First-principles data

We ran PBEsol on 4H-SiC (P6_3mc) (at 5 GPa) (remark: without LO-TO splitting) and found that its highest Γ-point phonon frequency is 932 cm⁻¹. Experiment gives SiC (3C (zinc blende), F-43m) at ambient pressure a highest zone-centre phonon of 797.5 cm⁻¹ (292 K, FTIR reflectance).

We ran PET-MAD-S 1.6 (machine-learned potential) on Al2GeS (I-42d) (remark: without LO-TO splitting) and found that its highest Γ-point phonon frequency is 403 cm⁻¹.

We ran PBEsol on fergusonite LuNbO4 (C2/c) (remark: without LO-TO splitting) and found that its highest Γ-point phonon frequency is 800 cm⁻¹.

When alpha-Ti (P63/mmc) is calculated with AM05 (remark: without LO-TO splitting), the highest Γ-point phonon frequency is 195 cm⁻¹.

When In2Te3 (I41md) is calculated with r²SCAN (remark: without LO-TO splitting), the highest Γ-point phonon frequency is 201 cm⁻¹.

We ran r²SCAN on Ga2Te5 (gallium telluride) (I4/m) (+2.25% uniaxial strain along [100], other dimensions held) (remark: without LO-TO splitting) and found that its highest Γ-point phonon frequency is 232 cm⁻¹.

We ran r²SCAN on ScInS3 (scandium indium sulfide) (R3c) (remark: without LO-TO splitting) and found that its highest Γ-point phonon frequency is 344 cm⁻¹.

We ran PET-MAD-S 1.6+D3(BJ) (machine-learned potential) on Cs2SnCl5I (I4mm) (remark: without LO-TO splitting) and found that its highest Γ-point phonon frequency is 293 cm⁻¹.

When Cd2STe (P3m1) is calculated with PBEsol (remark: without LO-TO splitting), the highest Γ-point phonon frequency is 258 cm⁻¹.

We ran r²SCAN on BaRuAs (barium ruthenium arsenide) (P4/nmm) (+1% biaxial strain in the (001) plane) (remark: without LO-TO splitting) and found that its highest Γ-point phonon frequency is 259 cm⁻¹.

When the Mo-Pd-Ir compound Mo2Pd5Ir (Amm2) (+2.25% shear strain between [100] and [001]) is calculated with PBEsol (remark: without LO-TO splitting), the highest Γ-point phonon frequency is 233 cm⁻¹.

When CN2OS2 (P2_12_12_1) (at 1 GPa) is calculated with r2SCAN+D3(BJ) (remark: without LO-TO splitting), the highest Γ-point phonon frequency is 2221 cm⁻¹.

When the Ba-Cu-Sn compound BaCuSn3 (I4mm) is calculated with PET-OMat-S (machine-learned potential) (remark: without LO-TO splitting), the highest Γ-point phonon frequency is 162 cm⁻¹.

We ran r²SCAN on K2AuH5 (I4mm) (remark: without LO-TO splitting) and found that its highest Γ-point phonon frequency is 2077 cm⁻¹.

We ran PBEsol on the Zr-Ta-Rh compound ZrTa2Rh9 (P-3m1) (+2% uniaxial strain along [11-20]) (remark: without LO-TO splitting) and found that its highest Γ-point phonon frequency is 249 cm⁻¹.

When In3GaAlSb5 (indium gallium aluminum antimonide) (R3m) is calculated with r²SCAN (remark: without LO-TO splitting), the highest Γ-point phonon frequency is 314 cm⁻¹.